Experimentally, GaSe (P-6m2) has a volume of 24.14 Å³/atom (diffraction). According to r²SCAN+rVV10, 2H epsilon-gallium(II) selenide has a V/N of 24.5 Å³/atom.
At the GGA-PBE level, LaNiAs [I41md] (spin polarization neglected) shows a V/N of 20.8 Å³/atom.
Experiment gives PbSiO3 (P2/c) a volume of 14.79 Å³/atom (diffraction). According to r²SCAN, lead metasilicate [Pcca] has a V/N of 13.7 Å³/atom.
Measurements on KAsF6 (R-3) find a volume of 14.17 Å³/atom (291 K, diffraction). According to PBE0, rhombohedral KAsF6 [R-3] has a V/N of 15.1 Å³/atom.
At the r²SCAN level, HfNF [I4/mmm] shows a V/N of 15.2 Å³/atom.
At the r²SCAN+D4 level, AuS2I [C2/m] shows a V/N of 25.5 Å³/atom.
When CuGeO3 (Pmma) is measured, the volume is 11.98 Å³/atom (diffraction). At the r²SCAN level, CuGeO3 [P21/c] shows a V/N of 10.2 Å³/atom.
At the r²SCAN level, CsYF4 [Cmcm] shows a V/N of 22.0 Å³/atom.